Simulation summary

formula	space group	system	functional	average volume per atom [Å^3/atom]	observed
LaFeGe3	I4mm	-	PBEsol	18.3	volume 19.01 Å³/atom (295 K, diffraction)
orthorhombic Cu2SnTe3	Imm2, #44	+2% equibiaxial strain in (010)	PET-OMAD-S (machine-learned potential)	28.8	-
cubic PRhSe	P213, #198	under 10 GPa pressure	PET-OMat-S (machine-learned potential)	15.7	-
trigonal Be2KLiSb2	P-3m1, #164	-	PBEsol	21.2	-
tetragonal AuPdZr4	P4/mmm, #123	-	r2SCAN	20.6	-
orthorhombic Si6TaV2	C222, #21	-	PBEsol	13.1	-
tetragonal CuGa3P2S2	P-4m2, #115	-	PBEsol	19.2	-
cubic LiPdSiY	F-43m, #216	-	PBEsol	16.2	-
rhombohedral CdHg4S4Se	R3m, #160	-	PBEsol	25.9	-
cubic CuGaRhTi	F-43m, #216	-	PBEsol	13.6	-
rhombohedral Se3Ti2	R-3c, #167	+0.5% equibiaxial strain in (0001)	GFN1-xTB (tight binding)	20.2	-
hexagonal NTi	P-62m, #189	-	SCAN	10.5	NTi (Fm-3m): volume 9.49 Å³/atom (diffraction)